DFT (LDA) run on InAlAsSb (P3m1), (11-20) surface, 8.5 Å film finished: mean distance to the nearest neighbour = 2.535 Å, distance between the film's outermost nuclei = 7.538 Å, shortest distance between two atoms = 2.416 Å
DFT (LDA) run on orthorhombic BaFe2S3(110) (No. 63), 19.8 Å slab (remark: doubtful) finished: density of states within about 0.2 eV of the Fermi level = 0.608 states/eV per atom
DFT-PBE run on orthorhombic CsFeSe2 (No. 71) finished: lattice constant a = 5.620 Å, lattice constant b = 7.359 Å, lattice constant c = 12.79 Å
SevenNet-l3i5 (machine-learned potential) run on trigonal Al5Cu2Ni2Pt (No. 156) finished: lowest optical phonon at the zone centre (negative if imaginary) = 46.55 cm⁻¹
PBE+D3 run on trigonal AlAsInP (No. 156), Zn_Al (site 1 of 3), sublattice concentration 1/9 (remark: doubtful: it includes the strain energy of another functional's geometry) finished: substitution energy = 0.97 eV
WC run on Ag2Ti3TeP6O24 (R3) finished: theoretical band gap = 2.06 eV
HSE06@PBE run on orthorhombic ordered Ga0.2Al0.8P(100) (No. 44), 5.8 Å slab finished: theoretical band gap = 1.15 eV
DFT-r2SCAN run on Sn4S5Se3 (R3m), Ga substituting for Sn (next to 4 S and 2 Se), 25% Ga finished: theoretical widest gap near the Fermi level = 0.597 eV, theoretical gap between filled and empty levels = 0.000 eV [lab value: undoped SnS1.25Se0.75 (alloy, P-3m1): optical gap = 1.71 eV (300 K, piezoreflectance)]